Simulation summary

aluminum nitride (Fd-3, cubic), start: HSE06
functional: derived from G0W0@HSE06
E_g(G0W0) − E_g(HSE06): 1.39 eV

Sr2RuO5 (P21/c, monoclinic)
functional: DFT (r2SCAN)
largest site-resolved magnetic moment: 0.87 Bohr magnetons
magnetization: 0.00 T
energy advantage of parallel spin alignment over the best alternative arrangement: -7 meV per magnetic atom

Ba2CaMnSe4 (P21/m, monoclinic)
functional: DFT (r2SCAN)
largest site-resolved magnetic moment: 4.20 Bohr magnetons
magnetization: 0.00 T
energy advantage of parallel spin alignment over the best alternative arrangement: -41 meV per magnetic atom

Mg3BiAs2P (Pmmm)
functional: r2SCAN+rVV10
D_calc: 5.02 g/cm3
E_compound − E_competing phases: 162 meV/atom
E_coh: 2.94 eV per atom
D(E_F): 0.24 per eV per atom

Mo3N4 (P21/c, monoclinic)
functional: DFT (r2SCAN)
cell volume per atom: 10.8 Å³/atom

Na2Mg6(CO3)7 (P-3, trigonal)
functional: hybrid DFT (HSE06)
calculated band gap: 6.74 eV

CaScCCl (P63mc, hexagonal)
functional: DFT (r2SCAN)
cell volume per atom: 19.7 Å³/atom

(11-22) Zr3Ti3Cr6Ge5Si surface (P-62m, hexagonal)
functional: DFT (r2SCAN)
surface energy σ: 1.85 J/m2

ReMn3Al2Ge2 (P-4m2)
functional: DFT (r2SCAN)
cell volume per atom: 14.0 Å³/atom

Bi3SbTe6 (R3m, rhombohedral)
functional: r2SCAN+rVV10
D_calc: 7.29 g/cm3
E_compound − E_competing phases: 0 meV/atom
E_coh: 2.78 eV per atom

DyMnCo4 (P63mc, hexagonal)
functional: DFT (r2SCAN)
enthalpy of formation: -0.14 eV per atom

SrYAgTe3 (Pnma, orthorhombic)
functional: r2SCAN+rVV10
enthalpy of formation: -1.43 eV per atom

NaLiHgGe (Pnma, orthorhombic), start: HSE06
functional: G0W0@HSE06 with spin-orbit coupling
G₀W₀ margin of the topological class: 0.43 eV
E_inv (G0W0, negative for inverted bands): 0.43 eV
lasting inversion energy E_inv at the G_0W_0 level: 0.43 eV

Au2Sc2SnS4 (Cm, monoclinic)
functional: r2SCAN+rVV10
D_calc: 6.54 g/cm3
E_compound − E_competing phases: 54 meV/atom
E_coh: 4.83 eV per atom
D(E_F): 0.07 per eV per atom

potassium ferrite (Pbca, orthorhombic)
functional: r2SCAN+U
largest site-resolved magnetic moment: 3.68 Bohr magnetons
magnetization: 0.00 T
energy advantage of parallel spin alignment over the best alternative arrangement: -312 meV per magnetic atom
lab value: ordered moment 3.91 μB (for Fe, neutron powder diffraction)

Ca5MgMn2As2F10 (R-3m, rhombohedral)
functional: r2SCAN+U
cell volume per atom: 15.5 Å³/atom